Simulation summary

compound  space group  system  theory  remark  result  observed
Mn2Al4GaGe  #164  2/2 superlattice  r2SCAN meta-GGA  -  density of states within about 0.4 eV of the Fermi level 0.417 states/eV per atom; spin polarisation near the Fermi level -13.75 %; largest spin moment on one atom 2.273 μB  -
CrCo2In  #225  -  DFT (PBEsol)  -  energy of formation 0.19 eV/atom  -
chromium monophosphide  #194  -  DFT-LDA  -  density of states within about 0.4 eV of the Fermi level 0.571 states/eV per atom  -
Hf2Ti2PdCu  #65  1/1 superlattice  vdW-DF-C09  -  calculated band gap 0.00 eV  -
ordered Cs0.5Rb0.5AgCdSe2  #115  2/2 superlattice  HSE06 hybrid DFT  -  hole mass (harmonic mean over directions) 0.877 m_e  -
KAu2P  #122  -  HSE03  -  calculated band gap 1.29 eV  -
VPt4  #87  -  optB86b-vdW  doubtful: it includes the strain energy of another functional's geometry  energy of formation -0.37 eV/atom  -
ordered CaSi0.5Ge0.5O3  #225  1/1 superlattice  DFT-LDA  -  volume 9.4 Å³/atom  -
Pd2AlCu  #51  2/2 superlattice  HSE06 hybrid DFT  -  energy of formation -0.74 eV/atom  -
TaTiW2  P4/mmm  1 + 1 superlattice  r2SCAN+SOC  -  volume 16.3 Å³/atom  -
wurtzite mercuric telluride  -  -  Stillinger-Weber (force field)  -  elastic constant C44 13.02 GPa; Poisson's ratio (Hill average) 0.347; longitudinal speed of sound in a polycrystal 2.759 km/s; transverse speed of sound in a polycrystal 1.336 km/s; elastic Debye temperature 138.4 K  HgTe (F-43m): Poisson's ratio 0.344 (isotropic average of measured elastic constants), longitudinal speed of sound 2.76 km/s (298 K), Debye temperature 141.5 K
PbAt2  -  2D slab, 180°-twisted bilayer, At-on-At stacking  TPSS  -  electron affinity 3.78 eV  -
rubidium tetrachloromanganate(II)  #139  -  MGGAC  not the ground state  largest spin moment on one atom 4.580 μB  ordered moment 4.4 μB (tetragonal, for Mn, 4.2 K)
VCoIrSi3  R3m  1 + 1 superlattice  r2SCAN meta-GGA  -  volume 14.2 Å³/atom  -
UCuSn  #194  -  MACE-MPA-0 (machine-learned potential)  -  energy of formation -0.03 eV/atom  -
Co2Ni2In2BiSb  #6  1/1 superlattice  LAK  doubtful: it includes the strain energy of another functional's geometry  energy of formation 0.27 eV/atom  -
RhAl2  #225  -  HSE06 hybrid DFT  -  calculated band gap 0.00 eV  -
Sr4Hg3Ga  Pmm2  -  r2SCAN meta-GGA  -  energy of formation -0.51 eV/atom  -
TiNb  #164  2/2 superlattice  HSE06 hybrid DFT  -  density of states within about 0.4 eV of the Fermi level 0.972 states/eV per atom  -
Sc2C3N6  #12  -  r2SCAN meta-GGA  -  energy of formation -0.86 eV/atom  -
Fe4Co2SiGe  P-4m2  1 + 1 superlattice  DFT (PBEsol)  -  refractive index at 589 nm 3.148; refractive index at 193 nm 1.912  -
ordered Sr0.5Ca0.5F2  #123  3/3 superlattice  HSE06+BSE  -  refractive index at 589 nm with excitons 1.572  -
ordered AgZn0.5Cd0.5In0.5Ga0.5  #6  2/2 superlattice  r2SCAN+SOC  doubtful: the cells may differ in a second way, such as a distortion that only some of them made, so their differences needn't come from the stated change  density of states within about 0.4 eV of the Fermi level 0.244 states/eV per atom  -
beta-cristobalite-type germanium oxide  #122  -  PET-MAD-S 1.6 (machine-learned potential)  -  volume 16.0 Å³/atom  GeO2 (P42/mnm): volume 9.21 Å³/atom (diffraction)
CaC2-type barium peroxide  -  -  G0W0+BSE  -  binding energy of the lowest direct exciton 0.901 eV; refractive index at 589 nm with excitons 1.890  refractive index 1.85 (at 589 nm, greatest principal value)
BaMgPb  Pnma  -  HSE06 hybrid DFT  -  calculated band gap 0.00 eV  -
Pt2Ag  P-3m1  -  HSE06 hybrid DFT  -  elastic constant C33 278.9 GPa; elastic constant C44 27.91 GPa; Poisson's ratio (Hill average) 0.364; longitudinal speed of sound in a polycrystal 4.011 km/s; transverse speed of sound in a polycrystal 1.856 km/s; elastic Debye temperature 248.3 K  -
Pd2AlGa  P4/mmm  3 + 3 superlattice  HSE06 hybrid DFT  -  bulk modulus 156 GPa  -
VWC2  Imm2  -  RPA@r2SCAN  -  energy of formation -0.15 eV/atom  -
ordered NaCuBr0.5Cl0.5I  #156  2/2 superlattice  HSE06 hybrid DFT  -  energy of formation -1.08 eV/atom  -
ordered Hf0.5Ti0.5Ir  #47  3/3 superlattice  SevenNet-l3i5 (machine-learned potential)  -  bulk modulus 211 GPa  -
Zr4CN2  #119  -  PET-MAD-S 1.6 (machine-learned potential)  -  volume 14.2 Å³/atom  -